According to PBEsol, the (11$\bar{2}$0) ZrBaP$_2$ surface (R$\bar{3}$m) (9.8 Å thick film) has a work function of 3.46 eV.
According to r2SCAN, Ni$_2$Si (P$\bar{6}$2m) has a volume of 10.7 Å³/atom. In the lab, Ni2Si (P63/mmc) shows a volume of 10.51 Å³/atom (diffraction).
At the r2SCAN level, $\mathrm{P_{Ge}}$ (site 5 of 5) in ordered Ge$_{2.5}$Si$_{1.5}$C$_3$ (Cm) (site fraction 1/20) shows a substitution energy of 0.47 eV.
At the revTPSS level, $\mathrm{Pd_{Mg}}$[0] (8-fold site) in Pd$_4$ZrMg$_3$ (P4/mmm) (32 atoms per supercell) shows a density of states within about 0.4 eV of the Fermi level of 0.529 states/eV per atom.
At the PBEsol level, $\mathrm{Sn_{Mg}}$ in CaIrO3-type MgGeO$_3$ (site fraction 1/6) shows a lattice constant a of 2.873 Å, a lattice constant b of 9.577 Å, a lattice constant c of 7.060 Å, a mean distance from the doped site to its 8 nearest neighbours of 2.386 Å and a change in volume per atom of 5.855 %.
At the HSE06 level, the (11$\bar{2}$0) BiKSe$_2$ surface (R3m) (8.4 Å thick film) shows a calculated smallest direct gap of 2.507 eV. Experiment gives bulk BiKSe2 (alloy, Fm-3m) a band gap of 0.84 eV (diffuse reflectance).
At the SG4 level, ordered Al$_3$Te$_{3.5}$Se$_{0.5}$ (Pm) shows a density of states within about 0.4 eV of the Fermi level of 0.211 states/eV per atom.
At the r2SCAN level, AlBa$_2$ (C2/m) shows a volume of 49.5 Å³/atom.
According to HSE12s, PrIrGe (Pnma) has a calculated band gap of 0.00 eV.
At the WC level, $\mathrm{Ta_{Nb}}$ in Mo$_5$VNb$_2$ (I4/mmm) (25% Ta-doped) shows a density of states within about 0.4 eV of the Fermi level of 0.643 states/eV per atom.
According to r2SCAN, SnGaAlMgAs$_4$ (I$\bar{4}$) has a hole mass (harmonic mean over directions) of 0.203 m_e, a shear modulus (Hill average) of 33.50 GPa, a Young's modulus (Hill average) of 85.43 GPa, an energy of mixing from MgGa2SnAs4 and MgAl2SnAs4 in the I-42m structure of 1.310 meV/atom, a Poisson's ratio (Hill average) of 0.275 and a longitudinal speed of sound in a polycrystal of 4.918 km/s.
According to SevenNet-l3i5 (machine-learned potential), ordered Mg$_{0.5}$Cd$_{1.5}$SnO$_4$ (Pm) has a bulk modulus of 135 GPa.
At the HISS+SOC level, the (11-20) surface of Th2N2S (P-3m1) (4.0 Å film) shows an ionization energy of 4.70 eV.
According to PBEsol, the (100) LiO$_3$ surface (Imm2) (4.1 Å thick film) has a surface energy of 0.35 J/m2.
According to PET-MAD-S 1.6 (machine-learned potential), $\mathrm{Pd_{Ge}}$[0] (next to 2 Ge, 1 Mo and 5 Pd) in Pd$_2$MoGe$_3$ (Pmc2$_1$) (24-atom supercell, elemental reference states) has a formation energy of 0.99 eV.
According to HSE12, the (110) ordered Sc$_{0.5}$In$_{0.25}$Al$_{0.25}$N surface (P4/mmm) (4.4 Å thick film) has an ionization energy of 4.59 eV.
At the r2SCAN level, $\mathrm{V_{La}}$[0] (8-fold site) in SnLa$_5$Ge$_2$ (Fmmm) (32 atoms per supercell) shows a mean outward shift of the defect site's first shell of neighbours of -0.047 Å and a largest shift of a host atom of 0.595 Å.
At the PBEsol level, the (11$\bar{2}$0) HfScN surface (P3m1) (8.0 Å thick film) shows a work function of 3.20 eV.
According to r2SCAN, TiCsSe$_2$ (C2/c) has a shear modulus (Hill average) of 7.04 GPa, a Young's modulus (Hill average) of 18.24 GPa, a largest spin moment on one atom of 0.861 μB, a Poisson's ratio (Hill average) of 0.295, a longitudinal speed of sound in a polycrystal of 2.491 km/s and a transverse speed of sound in a polycrystal of 1.343 km/s.
At the HSE06+D3(BJ) level, $\mathrm{Y_{Zr}}$ (next to 2 S and 4 Se) in ordered Hf$_{0.25}$Zr$_{0.75}$S$_{0.75}$Se$_{1.25}$ (Cm) (site fraction 1/6) shows a calculated widest gap near the Fermi level of 1.056 eV and a calculated gap between filled and empty levels of 0.000 eV.
At the r2SCAN level, CdLi$_2$SiTe$_3$Se (Cm) shows a formation energy of -0.71 eV/atom.
According to r2SCAN, a neutral Cs vacancy in Cs2ZrCl6 (Fm-3m) (36-atom cell, from the pure elements) has a formation energy of 6.27 eV.
At the r2SCAN+D4 level, La2Se3S (Imm2) (remark: doubtful: it includes the strain energy of another functional's geometry) shows an energy of mixing from LaSe2 and LaS2 in the Immm structure of 28.93 meV/atom.
At the r2SCAN level, In$_3$Ti (I4/mmm) shows a density of states within about 0.2 eV of the Fermi level of 0.486 states/eV per atom and a mean Fermi velocity of 4.761 10⁵ m/s.
According to PBEsol, Rh$_3$Ru (I4/mmm) has a lowest optical phonon at the zone centre (negative if imaginary) of 148.3 cm⁻¹.
At the PBEsol level, Al$_6$Cu$_2$RuW (C2) shows a density of states within about 0.4 eV of the Fermi level of 0.469 states/eV per atom.
At the HSE06 level, GaPd$_2$Mg (P4/mmm) (remark: doubtful) shows a density of states within about 0.4 eV of the Fermi level of 0.287 states/eV per atom.
At the LDA level, UPS (P4/nmm) shows a density of states within about 0.4 eV of the Fermi level of 1.725 states/eV per atom, a spin polarisation near the Fermi level of 47.98 % and a largest spin moment on one atom of 1.686 μB. When it is measured, the ordered moment is 1.6 μB (ZrSiS type, for U).
According to r2SCAN+SOC, $\mathrm{Se_{S}}$ (site 3 of 4) in HgCd$_5$S$_4$Te$_2$ (P1) (site fraction 1/16) (remark: doubtful: it includes the strain energy of another functional's geometry) has a substitution energy of 0.07 eV.
According to HSE06, the (110) Cr$_4$N surface (Fdd2) (9.4 Å thick film) has a calculated band gap of 0.00 eV.
According to optB88-vdW, the (100) AlPt$_2$CaSi surface (P4/nmm) (8.3 Å thick film) (remark: doubtful: it includes the strain energy of another functional's geometry) has a surface energy of 1.27 J/m2.
At the r2SCAN level, Nb2Co2SiGe (P-4m2) shows a volume of 14.9 Å³/atom.